crystal	space group	system	experiment	method	remark	result
M'-lutetium orthotantalate	P2/c, #13	under uniaxial strain of +0.5% in the [010] direction	unstrained LuTaO4 (P2/c): volume 11.92 Å³/atom (diffraction)	r2SCAN	-	atomic volume 12 Å^3/atom
hexagonal rubidium nickel trichloride (RbNiCl3)	P63/mmc, #194	biaxial ε∥ = -3%, (0001) plane	unstrained RbNiCl3 (P63/mmc): volume 24.74 Å³/atom (diffraction)	PBE	-	atomic volume 25 Å^3/atom
tetragonal HfWO5	I4mm, #107	-	-	r2SCAN	-	D_calc 5.467 g cm⁻³; average nearest-neighbor distance 1.862 angstrom; unit-cell edge length a 5.284 angstrom; unit-cell parameter c 9.623 angstrom; mean distance d_avg of the 5 nearest atoms from the Hf site 2.010 angstrom
monoclinic ordered In0.5Ga1.5O3	Cm, #8	(010) in-plane biaxial strain of +1%, no out-of-plane cell relaxation	-	GFN1-xTB (tight binding)	-	strain energy 1.425 meV atom⁻¹; mean in-plane stress (negative in compression) 1.766 GPa
Ta2AuMg	Pmmm	-	-	WC	-	DOS within ~0.2 eV of EF 0.973 states/eV per atom; mean Fermi speed 3.312 10⁵ m/s
La2Ni2In	P4/mbm	-	band gap 0 eV (tetragonal Mo2FeB2 type, metallic, no gap)	LDA	-	theoretical band gap 0.0 eV
cubic gallium monoarsenide	-	-	volume 22.59 Å³/atom (diffraction)	PBE+D3(BJ)	-	atomic volume 23 Å^3/atom
trigonal SrFe2Ge2O8	P-3, #147	-	-	PBE+U	-	unit-cell edge length a 5.505 angstrom; unit-cell parameter c 7.994 angstrom
Cd2TeSe	P-4m2	-4.5% biaxial strain in the (001) plane, other dimensions held	-	PBE	without LO-TO splitting	ω_max(Γ) 185 cm-1
orthorhombic Na2LuCoF7	Imma, #74	-	-	PBE+U	-	net spin moment 0.0 μ_B/atom
monoclinic FeCoB2	P21/m, #11	under uniaxial strain of -1.5% in the [010] direction	-	PET-OMat-S (machine-learned potential)	-	atomic volume 8 Å^3/atom
tetragonal ordered Zr0.25Ti0.75N	P4/mmm, #123	-	-	PW91	-	DOS within ~0.4 eV of EF 0.417 states/eV per atom
Ta3Ni4	R-3	-	-	EAM (force field)	-	lowest optical phonon frequency at Γ (imaginary shown as negative) 58.41 cm-1
trigonal CoPt2Ni2Si4	P3m1, #156	-	-	RPBE	-	DOS within ~0.2 eV of EF 0.493 states/eV per atom
Cu2ScAlO4	P2/m	-	-	SevenNet-0 (machine-learned potential)	-	incompressibility 138 GPa
thortveitite-type Mg2As2O7	C2/m	-	-	WC	doubtful: it includes the strain energy of another functional's geometry	formation energy -1.9 eV/atom
orthorhombic ordered Ta1.5Nb1.5Si2	Amm2, #38	-	-	r2SCAN	-	DOS within ~0.2 eV of EF 0.579 states/eV per atom
orthorhombic CsAuSe	Cmcm, #63	biaxial ε∥ = +2.25%, (001) plane	-	PBE+SOC	-	directional harmonic mean hole mass ⟨1/mh*⟩⁻¹ 0.840 m₀
cubic NaPb2O6I	Fm-3m, #225	-	-	PBE	-	unit-cell edge length a 8.288 angstrom; D_calc 7.704 g cm⁻³; average nearest-neighbor distance 2.142 angstrom
SiGe	P63/mmc	-	-	r2SCAN	-	DOS within ~0.2 eV of EF 0.337 states/eV per atom; mean Fermi speed 11.83 10⁵ m/s; energy relative to the Cm phase 431.3 meV atom⁻¹
monoclinic GeSiN2O	Cm, #8	-	-	HSE06	-	theoretical band gap 5.2 eV
TiVO4	-	sheet, -0.75% uniaxial strain in its plane, at right angles to a shortest lattice vector	-	PBEsol	-	DOS within ~0.2 eV of EF 0.587 states/eV per atom; spin polarization near the Fermi level 99.81 %; highest spin moment of any atom 0.925 Bohr magnetons; strain energy 0.787 meV atom⁻¹; uniaxial stress as force per unit width (positive for tension) -1.091 N/m
monoclinic Co5Pd3	C2/m, #12	under uniaxial strain of -1.5% in the [010] direction	-	PBEsol	-	longest Pd–neighbour distance in the first coordination sphere 2.670 angstrom; mean transverse strain ε_trans 0.433 %
trigonal Cd2ZnS2Se	P3m1, #156	biaxial ε∥ = +2.25%, (0001) plane	-	GLLB-SC	-	theoretical minimum vertical band gap 1.747 eV